Relaxed structures from a DFT study of Cu on Nb's site in LiNbO3 (R3c)

They can include metastable forms and reference structures, such as a clean host or a free molecule. Learned potentials proposed many of the starting structures, and made any amorphous part.

A periodic cell (CuLi16Nb15O48, charge -4), relaxed in r2SCAN with forces of up to 0.28 eV/Å left:
80
Lattice="-5.1376 -8.8986 0 -10.2753 0 0 -5.1376 -2.9662 -9.2559" pbc="T T T"
Li -5.142 -2.971 -8.977
Nb -17.995 -10.374 -8.551
Nb -12.852 -10.386 -8.553
Nb -15.404 -5.936 -8.548
Nb -10.275 -5.93 -8.524
O -14.55 -10.55 -7.679
O -9.351 -10.493 -7.724
O -17.275 -8.82 -7.678
O -12.162 -8.814 -7.675
O -14.422 -7.328 -7.668
O -6.842 -6.122 -7.677
O -14.705 -4.445 -7.734
O -9.553 -4.411 -7.65
O -11.828 -2.855 -7.676
O -6.777 -2.838 -7.737
O -9.325 -7.318 -7.646
O -11.957 -6.068 -7.649
Li -15.416 -8.905 -6.966
Li -10.318 -9.067 -6.886
Li -7.536 -4.404 -6.895
Li -12.967 -4.337 -6.897
Nb -12.834 -7.409 -6.235
Nb -7.719 -7.409 -6.239
Nb -10.279 -2.98 -6.237
Cu -5.138 -2.986 -6.231
O -11.178 -7.54 -5.35
O -8.434 -5.908 -5.355
O -11.214 -4.355 -5.358
O -16.102 -10.325 -5.348
O -10.984 -10.193 -5.323
O -13.833 -8.786 -5.347
O -8.657 -8.789 -5.34
O -16.307 -7.589 -5.34
O -13.564 -5.909 -5.34
O -6.236 -4.419 -5.33
O -13.595 -3.19 -5.334
O -8.611 -3.1 -5.342
Li -12.794 -10.393 -4.665
Li -5.159 -5.881 -4.653
Li -2.602 -1.522 -4.657
Li -10.273 -5.935 -4.535
Nb -10.332 -9.026 -3.998
Nb -7.571 -4.431 -4.001
Nb -12.927 -4.337 -4.002
Nb -15.412 -8.896 -3.918
O -9.602 -7.365 -3.086
O -11.845 -5.786 -3.085
O -9.361 -4.634 -3.089
O -11.978 -9.05 -2.989
O -6.809 -9.059 -3.03
O -14.71 -7.377 -3.026
O -6.713 -5.841 -2.993
O -4.285 -4.627 -3.026
O -12.135 -2.895 -2.994
O -6.999 -2.875 -3.018
O -9.307 -1.369 -3.023
O -4.135 -1.402 -3.02
Li -7.795 -7.394 -2.304
Li -12.785 -7.345 -2.299
Li -10.252 -3.057 -2.304
Li -5.137 -2.969 -2.309
Nb -10.277 -5.937 -1.753
Nb -5.152 -5.934 -1.605
Nb -7.704 -1.473 -1.609
Nb -2.563 -1.49 -1.602
O -8.431 -8.851 -0.752
O -11.291 -7.274 -0.775
O -8.599 -6.141 -0.779
O -10.919 -4.374 -0.775
O -13.544 -8.855 -0.702
O -6.106 -7.308 -0.715
O -13.73 -6.078 -0.75
O -5.833 -4.391 -0.704
O -8.669 -2.861 -0.738
O -3.557 -2.858 -0.704
O -6.026 -1.654 -0.702
O -11.177 -1.638 -0.706
Li -10.306 -8.826 -0.017
Li -12.767 -4.467 -0.019
Li -7.755 -4.505 -0.018

A periodic cell (CuLi16Nb15O48, charge -2, atomic moments summing to 1.9 μB), relaxed in r2SCAN with forces of up to 0.13 eV/Å left:
80
Lattice="-5.1376 -8.8986 0 -10.2753 0 0 -5.1376 -2.9662 -9.2559" pbc="T T T"
Li -5.125 -2.942 -9.082
Nb -17.99 -10.381 -8.543
Nb -12.843 -10.393 -8.547
Nb -15.404 -5.918 -8.545
Nb -10.273 -5.932 -8.534
O -14.54 -10.557 -7.681
O -9.359 -10.575 -7.653
O -17.287 -8.835 -7.669
O -12.165 -8.831 -7.687
O -14.421 -7.308 -7.672
O -9.304 -7.309 -7.655
O -11.953 -6.085 -7.656
O -6.82 -6.12 -7.685
O -9.567 -4.405 -7.653
O -11.844 -2.85 -7.681
O -14.754 -4.41 -7.638
O -6.723 -2.816 -7.642
Li -10.298 -9.031 -6.893
Li -15.413 -8.896 -6.95
Li -12.919 -4.36 -6.878
Li -7.581 -4.417 -6.887
Cu -5.135 -2.966 -6.337
Nb -12.842 -7.414 -6.24
Nb -7.711 -7.412 -6.235
Nb -10.27 -2.966 -6.236
O -16.111 -10.322 -5.359
O -13.833 -8.794 -5.361
O -16.298 -7.579 -5.352
O -11.175 -7.593 -5.362
O -8.4 -5.879 -5.366
O -11.263 -4.328 -5.371
O -10.923 -10.3 -5.348
O -8.653 -8.777 -5.333
O -13.545 -5.913 -5.334
O -6.171 -4.317 -5.346
O -13.73 -3.186 -5.35
O -8.621 -3.11 -5.329
Li -5.141 -5.877 -4.682
Li -7.641 -1.5 -4.68
Li -2.613 -1.521 -4.685
Li -10.269 -5.924 -4.562
Nb -10.312 -9.004 -3.984
Nb -12.919 -4.365 -3.984
Nb -7.596 -4.427 -3.982
Nb -15.411 -8.897 -3.923
O -9.626 -7.39 -3.075
O -11.864 -5.771 -3.075
O -9.349 -4.646 -3.08
O -11.981 -9.081 -3.035
O -6.81 -9.059 -3.033
O -14.716 -7.372 -3.027
O -6.713 -5.838 -3.027
O -4.259 -4.628 -3.013
O -12.144 -2.889 -3.034
O -7.016 -2.905 -3.006
O -9.307 -1.369 -3.025
O -4.148 -1.376 -3.006
Li -12.798 -7.362 -2.304
Li -7.767 -7.405 -2.325
Li -10.253 -3.022 -2.329
Li -5.138 -2.966 -2.29
Nb -10.278 -5.926 -1.701
Nb -5.153 -5.941 -1.606
Nb -7.712 -1.466 -1.608
Nb -2.553 -1.49 -1.609
O -11.299 -7.278 -0.765
O -8.613 -6.141 -0.753
O -10.937 -4.388 -0.753
O -8.393 -8.857 -0.718
O -13.551 -8.849 -0.706
O -6.118 -7.311 -0.712
O -13.756 -6.102 -0.706
O -5.832 -4.397 -0.716
O -8.688 -2.844 -0.718
O -3.552 -2.85 -0.714
O -6.035 -1.653 -0.714
O -11.167 -1.643 -0.707
Li -10.292 -8.85 -0.023
Li -12.802 -4.457 -0.002
Li -7.738 -4.48 -0.005

A periodic cell (CuLi16Nb15O48), relaxed in r2SCAN with forces of up to 0.12 eV/Å left:
80
Lattice="-5.1376 -8.8986 0 -10.2753 0 0 -5.1376 -2.9662 -9.2559" pbc="T T T"
Li -5.15 -2.945 -9.168
Nb -17.997 -10.379 -8.546
Nb -12.832 -10.379 -8.548
Nb -15.405 -5.898 -8.546
Nb -10.274 -5.922 -8.535
O -14.528 -10.567 -7.686
O -17.304 -8.834 -7.675
O -12.162 -8.849 -7.675
O -14.415 -7.283 -7.681
O -9.297 -7.291 -7.653
O -11.955 -6.101 -7.661
O -6.81 -6.115 -7.697
O -9.588 -4.387 -7.654
O -11.872 -2.833 -7.675
O -9.409 -10.598 -7.632
O -14.772 -4.359 -7.598
O -6.675 -2.828 -7.619
Li -10.286 -8.968 -6.902
Li -15.411 -8.892 -6.948
Li -12.905 -4.387 -6.894
Li -7.621 -4.422 -6.902
Cu -5.143 -2.955 -6.373
Nb -12.86 -7.409 -6.242
Nb -7.695 -7.41 -6.245
Nb -10.275 -2.943 -6.24
O -10.915 -10.362 -5.403
O -16.114 -10.307 -5.369
O -13.844 -8.786 -5.372
O -16.295 -7.578 -5.363
O -11.177 -7.639 -5.372
O -8.338 -5.837 -5.384
O -11.316 -4.295 -5.382
O -6.124 -4.262 -5.411
O -13.811 -3.154 -5.394
O -8.673 -8.759 -5.339
O -13.541 -5.897 -5.337
O -8.628 -3.112 -5.326
Li -12.805 -10.392 -4.676
Li -7.745 -10.39 -4.682
Li -5.14 -5.877 -4.677
Li -10.277 -5.917 -4.618
Nb -10.266 -8.956 -3.959
Nb -12.906 -4.409 -3.96
Nb -7.654 -4.399 -3.953
Nb -15.411 -8.887 -3.919
O -11.964 -9.095 -3.074
O -9.626 -7.382 -3.057
O -11.865 -5.765 -3.065
O -6.697 -5.802 -3.072
O -9.347 -4.645 -3.066
O -12.17 -2.889 -3.068
O -6.813 -9.067 -3.039
O -14.724 -7.357 -3.032
O -4.258 -4.62 -3.02
O -7.01 -2.894 -3.019
O -9.292 -1.359 -3.037
O -4.145 -1.37 -3.02
Li -12.828 -7.391 -2.338
Li -7.73 -7.404 -2.334
Li -10.262 -2.98 -2.333
Li -5.136 -2.957 -2.294
Nb -10.285 -5.921 -1.641
Nb -5.164 -5.927 -1.61
Nb -2.553 -1.489 -1.611
Nb -7.705 -1.449 -1.611
O -8.374 -8.86 -0.7
O -13.544 -8.824 -0.722
O -11.299 -7.276 -0.747
O -6.151 -7.298 -0.732
O -13.779 -6.107 -0.688
O -8.617 -6.13 -0.731
O -10.941 -4.378 -0.741
O -5.837 -4.387 -0.725
O -8.698 -2.813 -0.707
O -3.559 -2.843 -0.725
O -11.158 -1.651 -0.718
O -6.039 -1.641 -0.716
Li -10.269 -8.872 -0.011
Li -12.838 -4.449 -0.002
Li -7.73 -4.433 -0.012

A periodic cell (CuLi16Nb15O48, atomic moments summing to 1.8 μB), relaxed in r2SCAN with forces of up to 0.31 eV/Å left:
80
Lattice="-5.1376 -8.8986 0 -10.2753 0 0 -5.1376 -2.9662 -9.2559" pbc="T T T"
Li -17.966 -7.404 -9.251
Li -5.129 -2.94 -9.171
Nb -17.983 -10.374 -8.541
Nb -12.814 -10.399 -8.532
Nb -15.389 -5.887 -8.53
Nb -10.281 -5.937 -8.537
O -14.513 -10.576 -7.671
O -9.384 -10.528 -7.698
O -17.278 -8.816 -7.676
O -12.159 -8.847 -7.681
O -14.415 -7.283 -7.67
O -11.954 -6.106 -7.659
O -6.794 -6.075 -7.661
O -9.598 -4.395 -7.661
O -11.849 -2.831 -7.672
O -9.283 -7.286 -7.644
O -14.762 -4.345 -7.596
O -6.672 -2.831 -7.591
Li -10.284 -8.958 -6.915
Li -15.395 -8.902 -6.944
Li -12.891 -4.379 -6.892
Li -7.699 -4.414 -6.941
Cu -5.087 -2.916 -6.41
Nb -12.855 -7.423 -6.236
Nb -7.675 -7.417 -6.248
Nb -10.268 -2.958 -6.238
O -10.874 -10.367 -5.401
O -16.099 -10.323 -5.362
O -13.834 -8.805 -5.365
O -16.288 -7.596 -5.351
O -11.171 -7.643 -5.371
O -8.313 -5.822 -5.377
O -11.31 -4.302 -5.374
O -13.784 -3.141 -5.39
O -8.656 -8.751 -5.335
O -13.527 -5.912 -5.335
O -6.015 -4.324 -5.298
O -8.599 -3.16 -5.342
Li -7.643 -1.526 -4.703
Li -2.597 -1.5 -4.675
Li -15.378 -5.972 -4.616
Li -10.306 -5.936 -4.605
Nb -10.262 -8.967 -3.962
Nb -12.922 -4.397 -3.972
Nb -15.407 -8.913 -3.914
Nb -7.767 -4.462 -3.886
O -11.964 -9.126 -3.085
O -9.636 -7.376 -3.06
O -11.887 -5.76 -3.053
O -4.302 -4.634 -3.06
O -12.179 -2.896 -3.053
O -6.808 -9.077 -3.032
O -14.733 -7.372 -3.029
O -6.748 -5.821 -3.033
O -9.439 -4.634 -3.042
O -7.011 -2.953 -3.04
O -9.294 -1.387 -3.034
O -4.142 -1.367 -3.005
Li -12.832 -7.402 -2.347
Li -7.742 -7.428 -2.311
Li -10.299 -2.971 -2.297
Li -5.135 -2.968 -2.294
Nb -10.315 -5.945 -1.604
Nb -5.145 -5.933 -1.604
Nb -7.7 -1.46 -1.621
Nb -2.558 -1.494 -1.6
O -11.302 -7.317 -0.751
O -8.372 -8.855 -0.701
O -13.526 -8.839 -0.729
O -6.137 -7.301 -0.722
O -13.748 -6.096 -0.719
O -8.633 -6.134 -0.726
O -10.947 -4.385 -0.713
O -5.829 -4.397 -0.721
O -3.559 -2.851 -0.722
O -8.697 -2.823 -0.705
O -6.036 -1.663 -0.727
O -11.16 -1.65 -0.705
Li -10.268 -8.892 -0.001
Li -7.726 -4.457 0

A periodic cell (CuLi16Nb15O48, charge +2, atomic moments summing to 1.8 μB), relaxed in r2SCAN with forces of up to 0.25 eV/Å left:
80
Lattice="-5.1376 -8.8986 0 -10.2753 0 0 -5.1376 -2.9662 -9.2559" pbc="T T T"
Li -7.769 -7.437 -9.252
Li -15.417 -11.853 -9.24
Li -12.819 -7.386 -9.243
Nb -15.438 -5.971 -8.586
Nb -10.271 -5.91 -8.569
Nb -18.042 -10.398 -8.539
Nb -12.826 -10.399 -8.511
O -14.628 -4.375 -7.841
O -14.539 -10.561 -7.665
O -9.455 -10.613 -7.686
O -17.346 -8.842 -7.658
O -14.425 -7.292 -7.665
O -9.261 -7.267 -7.681
O -11.943 -6.171 -7.683
O -9.643 -4.382 -7.652
O -11.904 -2.842 -7.653
O -12.134 -8.889 -7.597
O -6.781 -6.062 -7.613
O -6.744 -2.895 -7.638
Li -10.226 -8.861 -7.072
Li -12.788 -4.53 -7.047
Li -15.434 -8.898 -6.937
Li -7.771 -4.426 -6.933
Cu -5.103 -3.182 -6.687
Nb -7.712 -7.415 -6.252
Nb -12.863 -7.417 -6.24
Nb -10.303 -2.911 -6.245
O -6.021 -4.37 -5.484
O -16.118 -10.291 -5.358
O -13.856 -8.766 -5.353
O -8.779 -8.772 -5.367
O -13.51 -5.825 -5.384
O -8.382 -5.845 -5.372
O -11.395 -4.248 -5.371
O -8.638 -3.154 -5.351
O -11.18 -7.666 -5.335
O -16.335 -7.589 -5.349
O -3.703 -2.858 -5.235
O -4.983 -2.419 -5.002
Li -10.293 -5.852 -4.709
Li -15.374 -5.921 -4.616
Li -7.651 -10.248 -4.541
Li -7.91 -1.491 -4.505
Nb -15.426 -8.857 -3.909
Nb -10.195 -8.756 -3.856
Nb -12.818 -4.519 -3.871
Nb -7.787 -4.452 -3.916
O -11.918 -9.146 -3.155
O -6.722 -5.784 -3.073
O -4.262 -4.626 -3.071
O -12.218 -2.899 -3.074
O -7.043 -2.903 -3.103
O -9.294 -1.341 -3.052
O -6.829 -9.065 -3.043
O -14.727 -7.335 -3.038
O -9.529 -7.295 -2.962
O -11.846 -5.844 -3.005
O -9.422 -4.619 -3.021
O -4.143 -1.286 -2.989
Li -5.148 -2.957 -2.365
Li -12.855 -7.46 -2.289
Li -7.642 -7.401 -2.25
Li -10.315 -2.908 -2.346
Nb -5.158 -5.906 -1.612
Nb -7.697 -1.494 -1.633
Nb -2.583 -1.474 -1.586
Nb -10.274 -5.921 -1.513
O -13.486 -8.812 -0.795
O -11.165 -1.671 -0.757
O -8.385 -8.829 -0.696
O -11.265 -7.289 -0.696
O -6.167 -7.27 -0.738
O -13.774 -6.113 -0.7
O -8.608 -6.072 -0.653
O -11.011 -4.368 -0.71
O -5.833 -4.371 -0.748
O -8.69 -2.848 -0.747
O -3.566 -2.848 -0.723
O -6.033 -1.651 -0.735
Li -15.39 -8.91 -0.126

A periodic cell (CuLi16Nb15O48, charge +2, atomic moments summing to 3.6 μB), relaxed in r2SCAN with forces of up to 0.35 eV/Å left:
80
Lattice="-5.1376 -8.8986 0 -10.2753 0 0 -5.1376 -2.9662 -9.2559" pbc="T T T"
Li -12.804 -7.378 -9.242
Li -7.749 -7.439 -9.24
Li -10.286 -2.973 -9.238
Nb -15.39 -5.953 -8.568
Nb -10.265 -5.922 -8.572
Nb -18.048 -10.401 -8.549
Nb -12.844 -10.381 -8.515
O -14.579 -4.432 -7.792
O -14.555 -10.552 -7.655
O -9.469 -10.613 -7.732
O -17.344 -8.85 -7.656
O -14.399 -7.314 -7.666
O -9.25 -7.269 -7.679
O -11.931 -6.187 -7.678
O -9.667 -4.381 -7.652
O -6.825 -2.924 -7.689
O -12.118 -8.904 -7.576
O -6.754 -6.063 -7.592
O -11.917 -2.842 -7.644
Li -10.213 -8.851 -7.064
Li -12.77 -4.542 -7.036
Li -7.821 -4.445 -6.954
Li -15.425 -8.891 -6.931
Cu -5.23 -3.172 -6.738
Nb -7.685 -7.415 -6.257
Nb -10.32 -2.902 -6.25
Nb -12.851 -7.421 -6.235
O -6.063 -4.443 -5.497
O -13.846 -8.776 -5.351
O -8.394 -5.857 -5.375
O -13.494 -5.818 -5.376
O -11.421 -4.242 -5.361
O -8.658 -3.167 -5.357
O -16.128 -10.288 -5.344
O -8.741 -8.762 -5.345
O -11.171 -7.667 -5.323
O -16.317 -7.591 -5.335
O -4.002 -2.662 -5.228
O -5.143 -2.003 -5.127
Li -10.299 -5.879 -4.728
Li -15.353 -5.934 -4.599
Li -7.622 -10.234 -4.466
Li -7.89 -1.513 -4.523
Nb -15.405 -8.864 -3.905
Nb -7.796 -4.484 -3.921
Nb -10.174 -8.76 -3.839
Nb -12.774 -4.558 -3.838
O -7.001 -2.922 -3.155
O -11.901 -9.154 -3.149
O -6.726 -5.799 -3.063
O -4.272 -4.608 -3.122
O -12.218 -2.912 -3.077
O -9.276 -1.358 -3.06
O -6.789 -9.068 -3.007
O -14.707 -7.331 -3.045
O -9.518 -7.286 -2.957
O -11.844 -5.887 -2.981
O -9.43 -4.62 -3.022
O -4.113 -1.277 -2.961
Li -5.129 -2.952 -2.357
Li -12.848 -7.49 -2.281
Li -10.309 -2.919 -2.329
Li -7.631 -7.41 -2.243
Nb -5.153 -5.911 -1.621
Nb -7.685 -1.515 -1.649
Nb -2.573 -1.474 -1.566
Nb -10.257 -5.92 -1.493
O -13.476 -8.844 -0.8
O -8.674 -2.878 -0.775
O -8.389 -8.829 -0.7
O -11.253 -7.3 -0.689
O -6.154 -7.265 -0.735
O -13.76 -6.114 -0.724
O -11.01 -4.386 -0.701
O -5.821 -4.378 -0.749
O -3.544 -2.858 -0.706
O -11.14 -1.68 -0.75
O -6.023 -1.672 -0.747
O -8.586 -6.059 -0.649
Li -15.388 -8.907 -0.171

A periodic cell (CuLi16Nb15O48, charge +4), relaxed in r2SCAN with forces of up to 0.27 eV/Å left:
80
Lattice="-5.1376 -8.8986 0 -10.2753 0 0 -5.1376 -2.9662 -9.2559" pbc="T T T"
Li -7.812 -7.425 -9.243
Li -12.827 -7.327 -9.223
Li -10.228 -2.987 -9.208
Nb -17.968 -10.378 -8.578
Nb -12.831 -10.329 -8.582
Nb -15.475 -5.994 -8.591
Nb -10.284 -5.91 -8.578
O -14.546 -4.339 -7.923
O -9.523 -10.528 -7.757
O -6.632 -2.952 -7.765
O -14.488 -10.593 -7.652
O -14.426 -7.281 -7.653
O -9.231 -7.219 -7.664
O -11.931 -6.203 -7.661
O -12.114 -8.933 -7.563
O -17.352 -8.829 -7.645
O -9.675 -4.37 -7.649
O -11.945 -2.817 -7.597
O -6.758 -6.004 -7.544
Li -10.229 -8.768 -7.022
Li -12.758 -4.551 -7.018
Li -7.818 -4.423 -6.995
Li -15.427 -8.9 -6.914
Cu -5.065 -3.047 -6.88
Nb -12.883 -7.433 -6.224
Nb -7.711 -7.409 -6.221
Nb -10.289 -2.913 -6.23
O -16.126 -10.303 -5.356
O -13.867 -8.789 -5.351
O -8.802 -8.771 -5.367
O -11.373 -4.275 -5.371
O -5.782 -4.089 -5.358
O -3.804 -3.026 -5.359
O -11.175 -7.676 -5.326
O -16.33 -7.583 -5.342
O -13.502 -5.86 -5.349
O -8.349 -5.816 -5.338
O -8.599 -3.165 -5.349
Li -10.311 -5.898 -4.976
O -5.132 -2.951 -4.802
Li -7.728 -10.309 -4.584
Li -15.357 -5.982 -4.553
Li -7.903 -1.484 -4.498
Nb -15.445 -8.876 -3.903
Nb -12.768 -4.564 -3.862
Nb -7.867 -4.431 -3.853
Nb -10.185 -8.699 -3.821
O -11.913 -9.115 -3.128
O -6.709 -5.734 -3.102
O -4.221 -4.656 -3.05
O -12.227 -2.917 -3.101
O -7.065 -2.88 -3.076
O -4.163 -1.316 -3.078
O -6.846 -9.08 -3.043
O -14.761 -7.337 -3.043
O -11.827 -5.881 -2.957
O -9.294 -1.33 -3.025
O -9.48 -7.274 -2.905
O -9.449 -4.552 -2.91
Li -12.905 -7.475 -2.351
Li -5.148 -2.956 -2.355
Li -7.58 -7.392 -2.324
Li -10.352 -2.855 -2.328
Nb -5.158 -5.876 -1.62
Nb -2.604 -1.497 -1.623
Nb -7.669 -1.442 -1.634
Nb -10.279 -5.917 -1.512
O -13.479 -8.772 -0.81
O -6.198 -7.26 -0.792
O -3.596 -2.86 -0.75
O -11.196 -1.727 -0.785
O -8.372 -8.873 -0.66
O -13.792 -6.103 -0.672
O -11.035 -4.394 -0.651
O -5.857 -4.363 -0.74
O -8.691 -2.783 -0.663
O -6.028 -1.628 -0.723
O -11.238 -7.296 -0.638
O -8.609 -6.05 -0.609
Li -15.426 -8.907 -0.32

A periodic cell (CuLi16Nb15O48, charge +4, atomic moments summing to 1.8 μB), relaxed in r2SCAN with forces of up to 0.34 eV/Å left:
80
Lattice="-5.1376 -8.8986 0 -10.2753 0 0 -5.1376 -2.9662 -9.2559" pbc="T T T"
Li -7.799 -7.416 -9.253
Li -12.827 -7.325 -9.224
Li -10.243 -2.997 -9.225
Nb -17.979 -10.382 -8.58
Nb -12.848 -10.327 -8.581
Nb -15.45 -5.979 -8.581
Nb -10.287 -5.909 -8.58
O -14.533 -4.37 -7.891
O -9.544 -10.489 -7.8
O -6.649 -2.949 -7.821
O -14.512 -10.586 -7.654
O -14.418 -7.297 -7.654
O -9.234 -7.209 -7.656
O -11.931 -6.203 -7.654
O -9.684 -4.367 -7.651
O -17.351 -8.827 -7.649
O -6.747 -6.013 -7.557
O -11.967 -2.811 -7.577
O -12.127 -8.94 -7.547
Li -10.233 -8.752 -7.032
Li -12.764 -4.547 -7.015
Li -7.829 -4.438 -7.029
Li -15.429 -8.89 -6.923
Cu -5.132 -2.937 -6.89
Nb -12.894 -7.423 -6.22
Nb -7.693 -7.416 -6.232
Nb -10.285 -2.898 -6.24
O -8.802 -8.751 -5.362
O -13.519 -5.823 -5.355
O -8.319 -5.801 -5.359
O -11.349 -4.298 -5.369
O -5.846 -3.959 -5.387
O -3.905 -2.881 -5.411
O -16.137 -10.31 -5.347
O -13.869 -8.783 -5.345
O -11.187 -7.666 -5.326
O -16.321 -7.592 -5.34
O -8.605 -3.155 -5.349
Li -10.27 -5.92 -5.126
O -5.007 -3.192 -4.581
Li -7.722 -10.281 -4.548
Li -15.357 -6.02 -4.54
Li -7.898 -1.477 -4.489
Nb -15.44 -8.883 -3.899
Nb -12.694 -4.594 -3.863
Nb -7.877 -4.431 -3.855
Nb -10.191 -8.698 -3.819
O -11.913 -9.124 -3.13
O -6.687 -5.719 -3.121
O -12.227 -2.927 -3.108
O -7.061 -2.89 -3.074
O -4.163 -1.311 -3.074
O -6.846 -9.086 -3.043
O -14.76 -7.352 -3.031
O -4.174 -4.682 -3.041
O -9.294 -1.342 -3.03
O -9.474 -7.279 -2.899
O -11.816 -5.918 -2.943
O -9.462 -4.566 -2.918
Li -12.906 -7.497 -2.331
Li -7.58 -7.39 -2.33
Li -10.34 -2.865 -2.306
Li -5.148 -2.937 -2.281
Nb -5.161 -5.882 -1.619
Nb -7.683 -1.466 -1.627
Nb -2.604 -1.492 -1.618
Nb -10.27 -5.919 -1.491
O -13.482 -8.786 -0.8
O -6.204 -7.256 -0.799
O -3.599 -2.859 -0.752
O -11.192 -1.73 -0.787
O -8.382 -8.871 -0.668
O -13.785 -6.098 -0.687
O -11.028 -4.399 -0.655
O -5.856 -4.363 -0.74
O -8.693 -2.808 -0.689
O -6.029 -1.637 -0.728
O -11.244 -7.301 -0.635
O -8.593 -6.043 -0.614
Li -15.435 -8.897 -0.316

A periodic cell (CuLi16Nb15O48, charge -3, atomic moments summing to 1 μB), relaxed in r2SCAN with forces of up to 0.46 eV/Å left:
80
Lattice="-5.1376 -8.8986 0 -10.2753 0 0 -5.1376 -2.9662 -9.2559" pbc="T T T"
Li -5.116 -2.944 -9.045
Nb -17.965 -10.351 -8.57
Nb -12.826 -10.393 -8.532
Nb -15.402 -5.909 -8.532
Nb -10.272 -5.931 -8.528
O -9.332 -10.45 -7.778
O -14.527 -10.557 -7.667
O -17.258 -8.808 -7.682
O -12.164 -8.82 -7.678
O -14.421 -7.304 -7.663
O -9.306 -7.312 -7.659
O -11.952 -6.084 -7.654
O -6.83 -6.113 -7.685
O -14.747 -4.402 -7.657
O -9.559 -4.405 -7.654
O -11.83 -2.844 -7.679
O -6.707 -2.797 -7.627
Li -15.408 -8.898 -6.951
Li -10.306 -9.035 -6.892
Li -7.571 -4.416 -6.883
Li -12.941 -4.328 -6.891
Cu -5.127 -2.968 -6.307
Nb -12.842 -7.406 -6.232
Nb -7.718 -7.411 -6.234
Nb -10.283 -2.975 -6.239
O -16.109 -10.323 -5.353
O -13.834 -8.793 -5.355
O -11.178 -7.574 -5.359
O -8.454 -5.921 -5.358
O -11.265 -4.335 -5.371
O -10.914 -10.27 -5.337
O -8.651 -8.793 -5.343
O -16.306 -7.593 -5.342
O -13.563 -5.913 -5.334
O -6.259 -4.461 -5.319
O -13.719 -3.191 -5.335
O -8.628 -3.116 -5.328
Li -5.162 -5.908 -4.659
Li -12.886 -1.524 -4.689
Li -7.643 -1.508 -4.697
Li -10.294 -5.933 -4.553
Nb -10.317 -9.021 -3.991
Nb -7.573 -4.451 -3.996
Nb -12.936 -4.347 -3.991
Nb -15.414 -8.902 -3.92
O -9.621 -7.39 -3.078
O -11.877 -5.766 -3.082
O -9.379 -4.661 -3.086
O -11.985 -9.079 -3.032
O -6.811 -9.06 -3.024
O -14.717 -7.376 -3.031
O -6.725 -5.852 -2.975
O -4.283 -4.626 -3.02
O -12.144 -2.888 -3.019
O -7.012 -2.903 -3.008
O -9.312 -1.375 -3.022
O -4.142 -1.38 -2.997
Li -12.794 -7.36 -2.327
Li -7.781 -7.407 -2.304
Li -10.25 -3.044 -2.32
Li -5.142 -2.969 -2.284
Nb -10.266 -5.916 -1.729
Nb -5.147 -5.942 -1.6
Nb -7.705 -1.472 -1.613
Nb -2.553 -1.487 -1.602
O -11.281 -7.282 -0.792
O -13.717 -6.072 -0.769
O -10.924 -4.374 -0.755
O -13.53 -8.851 -0.72
O -8.393 -8.857 -0.708
O -6.107 -7.313 -0.701
O -8.609 -6.145 -0.748
O -5.827 -4.394 -0.707
O -3.553 -2.852 -0.713
O -8.685 -2.843 -0.716
O -6.027 -1.659 -0.71
O -11.166 -1.632 -0.699
Li -10.294 -8.846 -0.017
Li -7.739 -4.485 -0.016
Li -12.783 -4.45 -0.016

A periodic cell (CuLi16Nb15O48, charge -1, atomic moments summing to 1 μB), relaxed in r2SCAN with forces of up to 0.24 eV/Å left:
80
Lattice="-5.1376 -8.8986 0 -10.2753 0 0 -5.1376 -2.9662 -9.2559" pbc="T T T"
Li -5.118 -2.939 -9.11
Nb -17.977 -10.367 -8.559
Nb -12.825 -10.392 -8.539
Nb -15.404 -5.897 -8.532
Nb -10.273 -5.931 -8.534
O -14.517 -10.564 -7.673
O -9.358 -10.54 -7.695
O -17.277 -8.822 -7.681
O -12.162 -8.843 -7.676
O -14.42 -7.288 -7.67
O -9.298 -7.306 -7.656
O -11.951 -6.097 -7.653
O -6.813 -6.109 -7.684
O -9.573 -4.403 -7.65
O -11.844 -2.839 -7.689
O -14.782 -4.364 -7.581
O -6.672 -2.811 -7.592
Li -10.29 -9.012 -6.901
Li -15.408 -8.896 -6.947
Li -12.917 -4.357 -6.889
Li -7.603 -4.421 -6.878
Cu -5.138 -2.964 -6.346
Nb -12.85 -7.413 -6.236
Nb -7.705 -7.417 -6.239
Nb -10.279 -2.961 -6.241
O -10.902 -10.356 -5.391
O -16.113 -10.318 -5.365
O -13.835 -8.796 -5.365
O -16.301 -7.584 -5.353
O -11.177 -7.627 -5.363
O -8.399 -5.887 -5.363
O -11.31 -4.31 -5.38
O -6.189 -4.345 -5.35
O -13.799 -3.164 -5.372
O -8.66 -8.781 -5.339
O -13.548 -5.911 -5.329
O -8.641 -3.126 -5.316
Li -5.151 -5.89 -4.675
Li -12.886 -1.512 -4.697
Li -7.65 -1.519 -4.696
Li -10.285 -5.923 -4.58
Nb -10.274 -8.987 -3.969
Nb -12.923 -4.391 -3.973
Nb -7.608 -4.435 -3.973
Nb -15.412 -8.9 -3.923
O -11.969 -9.104 -3.07
O -9.629 -7.406 -3.062
O -11.875 -5.76 -3.07
O -9.366 -4.669 -3.068
O -12.158 -2.894 -3.051
O -6.811 -9.07 -3.031
O -14.72 -7.372 -3.031
O -6.716 -5.839 -3.023
O -4.267 -4.624 -3.019
O -7.023 -2.918 -3.003
O -9.302 -1.371 -3.028
O -4.146 -1.379 -3.005
Li -12.805 -7.381 -2.329
Li -7.752 -7.414 -2.317
Li -10.252 -3.016 -2.334
Li -5.142 -2.969 -2.28
Nb -10.266 -5.904 -1.664
Nb -5.153 -5.941 -1.606
Nb -7.704 -1.461 -1.614
Nb -2.545 -1.496 -1.607
O -11.281 -7.281 -0.78
O -8.373 -8.865 -0.696
O -13.534 -8.837 -0.726
O -6.122 -7.312 -0.707
O -13.744 -6.095 -0.727
O -8.608 -6.141 -0.726
O -10.934 -4.376 -0.73
O -5.829 -4.399 -0.715
O -8.694 -2.819 -0.691
O -3.55 -2.848 -0.718
O -6.034 -1.654 -0.716
O -11.156 -1.642 -0.702
Li -10.282 -8.862 -0.015
Li -12.814 -4.452 0
Li -7.728 -4.46 -0.003
